## GaAl6P4As3 (#160)
r²SCAN results
remark: without LO-TO splitting
highest zone-center phonon: 471 cm⁻¹

## Hf2PdIn (#123), in the unit cell of Hf2CuIn
HSE06 results
density of states within about 0.2 eV of the Fermi level: 0.767 states/eV per atom
mean Fermi velocity: 3.925 10⁵ m/s

## LiScTe2 (P-3m1)
AM05 results
volume: 25.3 Å³ per atom

## ZrSi5N8 (#166)
AM05 results
hole mass (harmonic mean over directions): 0.638 m_e

## Ra2Ba3SrSe6 (#8)
PBEsol results
remark: doubtful: it relaxed to a cell whose proportions differ from the given one's by over 8%
formation energy: -2.01 eV per atom

## K4Cu3Ag (#25)
r²SCAN results
density of states within about 0.4 eV of the Fermi level: 0.361 states/eV per atom
highest zone-centre vibration of the computed cell: 239.2 cm⁻¹

## cubic Hf3N4 (#220), +3% axial strain in the [110] direction
r²SCAN results
volume: 10.9 Å³ per atom
observed: unstrained Hf3N4 (I-43d): volume = 10.75 Å³/atom (diffraction)

## Ga3Al2N2Sb3 (#119)
LDA results
density of states within about 0.2 eV of the Fermi level: 0.333 states/eV per atom